First-principles data

When rhombohedral antimony (starting from the R-3m structure) is calculated with PBE+D3(BJ) (remark: doubtful), the density of electronic states g(E) within roughly 0.4 eV on either side of the Fermi level is 0.205 states/eV per atom and the ΔE relative to Pm-3m is -10.24 meV/atom.

We ran PBE+D3(BJ) on Mo1 Te4 W1 in No. 6 (under biaxial strain of -1% in the (001) plane) and found that its density of electronic states g(E) within roughly 0.4 eV on either side of the Fermi level is 0.323 states/eV per atom, its energy difference ΔE with respect to the unstrained lattice is 2.111 meV/atom and its average of the two in-plane principal stresses (tension taken as positive) is -1.326 GPa.

We ran PBE on FeZnPBr in Pm and found that its density of electronic states g(E) within roughly 0.4 eV on either side of the Fermi level is 0.661 states/eV per atom and its largest local spin magnetic moment μ_spin is 2.677 μB.

We ran LAK on Ge3 Nb1 Se8 in No. 221 (at 4.5 gigapascals) and found that its density of electronic states g(E) within roughly 0.4 eV on either side of the Fermi level is 0.572 states/eV per atom.

When Nb1 O5 W1 in No. 26 is calculated with revTPSS, the density of electronic states g(E) within roughly 0.4 eV on either side of the Fermi level is 0.262 states/eV per atom.

We ran PBEsol on Ta6NbC7 in Immm (-1% biaxial strain in the (001) plane) and found that its density of electronic states g(E) within roughly 0.4 eV on either side of the Fermi level is 0.312 states/eV per atom, its energy difference ΔE with respect to the unstrained lattice is 5.067 meV/atom and its average of the two in-plane principal stresses (tension taken as positive) is -7.436 GPa.

We ran PBE on spinel iron indium sulfide and found that its density of electronic states g(E) within roughly 0.4 eV on either side of the Fermi level is 0.371 states/eV per atom, its spin polarization near EF is -98.44 % and its largest local spin magnetic moment μ_spin is 3.334 μB.

We ran LAK on ZnMnTe2 in Pmmm and found that its density of electronic states g(E) within roughly 0.4 eV on either side of the Fermi level is 0.195 states/eV per atom and its largest local spin magnetic moment μ_spin is 4.203 μB.

When Co1 Ni3 Si8 in No. 47 is calculated with r2SCAN (remark: doubtful: the k-mesh, or the interpolation on it, may be too coarse), the density of electronic states g(E) within roughly 0.4 eV on either side of the Fermi level is 0.159 states/eV per atom.

When NaCl-type cupric oxide is calculated with PW91, the density of electronic states g(E) within roughly 0.4 eV on either side of the Fermi level is 0.726 states/eV per atom.

When Co3 Ni1 Si8 in No. 65 (+2% [100] uniaxial strain) is calculated with PBEsol, the density of electronic states g(E) within roughly 0.4 eV on either side of the Fermi level is 0.283 states/eV per atom.

When Hf1 Nb1 O8 V2 in No. 12 is calculated with PBE (remark: doubtful), the density of electronic states g(E) within roughly 0.4 eV on either side of the Fermi level is 0.499 states/eV per atom and the spin polarization near EF is 98.42 %.

When rutile tungsten dioxide is calculated with r2SCAN (remark: doubtful), the density of electronic states g(E) within roughly 0.4 eV on either side of the Fermi level is 0.259 states/eV per atom.

When Hf1 Pt1 in No. 123 is calculated with r2SCAN, the density of electronic states g(E) within roughly 0.4 eV on either side of the Fermi level is 0.820 states/eV per atom.

We ran r2SCAN on C1 Ge5 Si6 in No. 156 (under biaxial strain of +3% in the (0001) plane) and found that its density of electronic states g(E) within roughly 0.4 eV on either side of the Fermi level is 0.065 states/eV per atom.

When Nb2 Se5 in No. 59 is calculated with PBEsol, the density of electronic states g(E) within roughly 0.4 eV on either side of the Fermi level is 0.335 states/eV per atom.

We ran PBEsol on Co1 Cr1 Te4 in No. 14 (remark: doubtful) and found that its density of electronic states g(E) within roughly 0.4 eV on either side of the Fermi level is 0.540 states/eV per atom, its spin polarization near EF is -37.41 % and its largest local spin magnetic moment μ_spin is 2.069 μB.

When Hf1 O8 Ti1 W2 in No. 10 is calculated with PBEsol, the density of electronic states g(E) within roughly 0.4 eV on either side of the Fermi level is 0.524 states/eV per atom.

We ran LDA on Cr1 O2 Pd1 in No. 12 (remark: doubtful: the average over energy may be far from the value at the Fermi level itself, and can even change the other way) and found that its density of electronic states g(E) within roughly 0.4 eV on either side of the Fermi level is 0.401 states/eV per atom.

We ran PW91 on Co1 Mn1 Ni2 in No. 47 (+1% [001] uniaxial strain) and found that its density of electronic states g(E) within roughly 0.4 eV on either side of the Fermi level is 1.188 states/eV per atom and its largest local spin magnetic moment μ_spin is 2.899 μB.

We ran PBEsol on C2 Si1 Ta1 in No. 156 and found that its density of electronic states g(E) within roughly 0.4 eV on either side of the Fermi level is 0.357 states/eV per atom.

We ran WC on CuAl2-type chromium diantimonide (spin-polarized, FM) and found that its density of electronic states g(E) within roughly 0.4 eV on either side of the Fermi level is 0.700 states/eV per atom, its spin polarization near EF is 23.59 % and its largest local spin magnetic moment μ_spin is 2.219 μB. In experiments on CrSb2 (orthorhombic marcasite, Pnnm), the ordered moment is 1.9 μB (for Cr, neutron diffraction).

When MoWN2 in P3m1 is calculated with WC, the density of electronic states g(E) within roughly 0.4 eV on either side of the Fermi level is 0.556 states/eV per atom.

When Re1 S3 Se1 W1 in No. 156 is calculated with LDA, the density of electronic states g(E) within roughly 0.4 eV on either side of the Fermi level is 0.448 states/eV per atom and the largest local spin magnetic moment μ_spin is 0.000 μB.

When Ge3 Pb7 Sn2 in No. 156 is calculated with AM05, the density of electronic states g(E) within roughly 0.4 eV on either side of the Fermi level is 0.343 states/eV per atom.

When Hf1 Nb2 O9 Pb3 in No. 123 (in the Pb3HfTi2O9 lattice) is calculated with PBE, the density of electronic states g(E) within roughly 0.4 eV on either side of the Fermi level is 0.281 states/eV per atom.

We ran PBE on O6 Ru1 Sn1 Sr2 in No. 87 (remark: not the ground state) and found that its density of electronic states g(E) within roughly 0.4 eV on either side of the Fermi level is 0.332 states/eV per atom, its spin polarization near EF is -85.85 % and its largest local spin magnetic moment μ_spin is 1.412 μB.

We ran LDA on N2 Nb1 Ti1 in No. 12 (uniaxial [100] strain of +1.6%, laterally clamped) and found that its density of electronic states g(E) within roughly 0.4 eV on either side of the Fermi level is 0.430 states/eV per atom, its energy difference ΔE with respect to the unstrained lattice is 4.244 meV/atom and its σ (uniaxial, tension positive) is 8.671 GPa.

We ran PBE+D3(BJ) on TiSnS4 in C2/m and found that its density of electronic states g(E) within roughly 0.4 eV on either side of the Fermi level is 0.205 states/eV per atom.

We ran PBEsol on C4 Si2 Ta3 Ti3 in No. 156 (under biaxial strain of +3% in the (10-10) plane) and found that its density of electronic states g(E) within roughly 0.4 eV on either side of the Fermi level is 0.385 states/eV per atom, its energy difference ΔE with respect to the unstrained lattice is 25.19 meV/atom and its average of the two in-plane principal stresses (tension taken as positive) is 10.66 GPa.

When Al7 Co2 Cu3 Ru2 in No. 99 (under biaxial strain of +2.4% in the (001) plane, other dimensions fixed) is calculated with PBE, the density of electronic states g(E) within roughly 0.4 eV on either side of the Fermi level is 0.429 states/eV per atom, the spin polarization near EF is -0.46 %, the largest local spin magnetic moment μ_spin is 0.412 μB and the average of the two in-plane principal stresses (tension taken as positive) is 7.071 GPa.

We ran PBE on C1 Hf1 N1 Nb1 in No. 11 and found that its density of electronic states g(E) within roughly 0.4 eV on either side of the Fermi level is 0.328 states/eV per atom.